C6H6BClO2 (P21/c): theory against experiment

### Volume
| source | value | notes |
|---|---|---|
| r2SCAN+rVV10 | 10.89 Å³/atom | calculated |
| lab | 11.86 Å³/atom | 133 K, diffraction |